Within PBE, Tl2Pb2CrO6 (I4/mmm, #139) is found to have an E_f of -1.0 eV/atom.
TiSnS3Se (P3m1, #156) was studied in vdW-DF2 (remark: doubtful: it includes the strain energy of another functional's geometry), where its E_f equals -0.8 eV/atom.
Within PBE, Tb2Co3Si (P63/mmc, #194) is found to have an E_f of -0.4 eV/atom.
rock-salt cadmium(II) oxide was studied in AM05, where its E_f equals -1.1 eV/atom. Measurements on CdO (Fm-3m) find a formation enthalpy of -61.7 kcal/mol, or -1.34 eV/atom (monteponite, 298 K).
barium aluminum tantalate (P4/mmm, #123) was studied in r2SCAN, where its E_f equals -3.3 eV/atom.
Within PBEsol, Ir2FeSn (Fm-3m, #225) is found to have an E_f of 0.1 eV/atom.
Within RPBE, nickel monosilicide (Pmmn, #59) (remark: doubtful: it includes the strain energy of another functional's geometry) is found to have an E_f of -0.4 eV/atom. In the lab, NiSi (Pnma) shows a formation enthalpy of -86.3 kJ/mol.
tantala (Cmmm, #65) was studied in MS2 (remark: doubtful: it includes the strain energy of another functional's geometry), where its E_f equals -2.9 eV/atom. When Ta2O5 (phase not stated) is measured, the formation enthalpy is -2090 kJ/mol (298 K).
Within SevenNet-l3i5 (machine-learned potential), beta1-trinickel silicide is found to have an E_f of -0.5 eV/atom. In experiments on it, the formation enthalpy is -149 kJ/mol, or -0.386 eV/atom (298 K).
Within PBE+D3(BJ), Sn3Se2Te4 (P3m1, #156) is found to have an E_f of -0.2 eV/atom.
Within r2SCAN, VRuSi (F-43m, #216) is found to have an E_f of -0.3 eV/atom.
TiVSi4 (Amm2, #38) was studied in PBE (remark: doubtful: it includes the strain energy of another functional's geometry), where its E_f equals -0.4 eV/atom.
Within MACE-MPA-0 (machine-learned potential), Ta2Si3C5 (P3m1, #156) is found to have an E_f of -0.1 eV/atom.
BiNbSe4 (P-4m2, #115) was studied in MACE-MPA-0 (machine-learned potential) (remark: doubtful), where its E_f equals -0.3 eV/atom.
ErAuAl (F-43m, #216) was studied in MACE-MPA-0 (machine-learned potential), where its E_f equals -0.6 eV/atom.
InGaSe3 (R-3, #148) was studied in PBEsol (remark: doubtful: it includes the strain energy of another functional's geometry), where its E_f equals -0.4 eV/atom.
Within rSCAN, ordered Ti0.5Hf0.5GeSi (C2, #5) (remark: doubtful: it includes the strain energy of another functional's geometry) is found to have an E_f of -0.4 eV/atom.
Within PBE+D3(BJ), Sn3PtTe8 (C2/m, #12) is found to have an E_f of -0.2 eV/atom.
Within PBEsol, In2P3 (C2/m, #12) is found to have an E_f of 0.1 eV/atom.
NiCu3Al3 (Cm) was studied in PBEsol, where its E_f equals -0.3 eV/atom.
RhPt3Al6 (P3m1, #156) was studied in PBE (remark: doubtful: it includes the strain energy of another functional's geometry), where its E_f equals -0.9 eV/atom.
Within vdW-DF-cx, ScIn2GaO6 (R3) (remark: doubtful: it includes the strain energy of another functional's geometry) is found to have an E_f of -2.4 eV/atom.
V6PtSi (Pm-3, #200) was studied in PBE, where its E_f equals -0.4 eV/atom.
Within PBE, Dy3Fe2Al6 (Pmmn, #59) is found to have an E_f of -0.3 eV/atom.
ordered Sc0.4In0.2Al0.4N (C2/m, #12) was studied in PET-OMat-S (machine-learned potential), where its E_f equals -1.1 eV/atom.
HfTiVN3 (P-3m1, #164) (P-3m1 configuration, 0% heteroatomic pairs) was studied in PBEsol, where its E_f equals -1.7 eV/atom.
Ge6SSe2Te3 (C2/m, #12) was studied in vdW-DF-cx, where its E_f equals -0.2 eV/atom.
NaInFe4O8 (F-43m, #216) was studied in PBEsol (remark: not the ground state), where its E_f equals -1.3 eV/atom.
ordered Ta0.25Nb0.75Sb (Pmm2, #25) was studied in PBEsol, where its E_f equals -0.2 eV/atom.
Within vdW-DF-C09, delta-GaSe (P63mc) is found to have an E_f of -0.6 eV/atom. In the lab, GaSe (phase not stated) shows a formation enthalpy of -35 kcal/mol (298 K, combustion calorimetry).
Within r2SCAN, Mg3La (Fm-3m) is found to have an E_f of -0.2 eV/atom. In experiments on Mg3La (Fm-3m), the formation enthalpy is -53.6 kJ/mol.
Within PBEsol, SrHgCl3 (R3c, #161) is found to have an E_f of -1.6 eV/atom.